First-principles data

* Cu2InAlO4 in P-3m1, No. 164, (10-10) surface plane, 5.4-Å-thick slab: GGA-PBE ionization energy 5.0 eV
* 2H-WTe2, 2D sheet, number of layers: 2: rev-vdW-DF2 ionization energy 4.8 eV
* BeTe in F-43m, (110) surface, 13.9 Å film: revPBE ionization energy 5.2 eV
* ordered In0.5Ga0.5N, thin (11-20)-oriented layer, roughly 8 angstroms thick, using the ordered phase's crystallographic axes, outermost indium atoms replaced by bismuth: DFT-LDA ionization energy 5.0 eV
* ordered W0.5Mo0.5O3 in Pmn21, No. 31, 2D sheet, 1 ML: r²SCAN+rVV10 (remark: doubtful) ionization energy 8.5 eV
* anatase TiO2, (110) surface plane, 6.7-Å-thick slab: GGA-PBEsol ionization energy 6.5 eV; vs experimental value: TiO2 (anatase, I41/amd): ionisation energy = 7.3 eV (valence band maximum relative to vacuum)
* SnS2 in Fd-3m, No. 227, (001) surface plane, 5.2-Å-thick slab: GGA-PBE ionization energy 5.9 eV; vs experimental value: SnS2 (2H polytype, hexagonal layered, P-3m1): ionisation energy = 6.44 eV (single crystal, (001) face, 300 K, XPS valence band and secondary electron cut-off)
* CdGeBrCl5, sheet: GGA-PBE (remark: doubtful) ionization energy 7.4 eV
* wurtzite CuCl in P63mc, (10-10) surface, 13.2 Å film: BLYP ionization energy 5.2 eV
* In6Se5S in Cm, No. 8, 2D sheet, 1 ML: PBE+D3(BJ) (remark: doubtful) ionization energy 6.1 eV
* half-Heusler YNiBi, (110) surface plane, 9.0-Å-thick slab: GGA-PBEsol ionization energy 3.3 eV
* Na2Zn2S3 in P21/c, No. 14, (010) surface plane, 10.6-Å-thick slab: HSE06@PBE ionization energy 5.8 eV
* ordered Sn0.25Si0.75 in R3m, No. 160, (11-20) surface plane, film thickness: 8.1 Å, termination: H: DFT-LDA ionization energy 4.8 eV
* ordered Mg0.5Zn0.5O in P4/mmm, No. 123, (110) surface plane, 6.4-Å-thick slab: HSE06@PBE ionization energy 5.8 eV
* CaF2, thin (010)-oriented layer, t ≈ 8 Å, outermost F atoms replaced with Br: PBE0@PBE ionization energy 7.2 eV
* θ-Al2O3, (001) surface plane, 5.5-Å-thick slab: GGA-PBE ionization energy 6.5 eV
* 4H-SiC, (10-10) surface plane, film thickness: 10.7 Å, termination: H: GGA-PBE ionization energy 5.0 eV
* InGaSSe in R3m, sheet, 3 layers: PBE+D3(BJ) (remark: doubtful) ionization energy 5.7 eV
* BiSbSeTe2 in P2/m, No. 10, 2D sheet, number of layers: 2: PBEsol+D3(BJ) ionization energy 5.0 eV
* Ga5P2As3 in Imm2, (100) surface, 7.9 Å film: r²SCAN ionization energy 5.4 eV
* ordered GaAs0.2Sb0.8 in Cm, No. 8, (010) surface plane, 8.5-Å-thick slab: GGA-PBEsol ionization energy 4.6 eV
* In2AlPAs2 in Imm2, No. 44, (010) surface plane, 6.2-Å-thick slab: r²SCAN ionization energy 5.3 eV
* SnGe2O6 in C2/c, No. 15, (001) surface plane, 10.6-Å-thick slab: HSE06@PBE ionization energy 8.6 eV
* In2Sb2Te5Se, 2D sheet: HSE (remark: doubtful) ionization energy 5.6 eV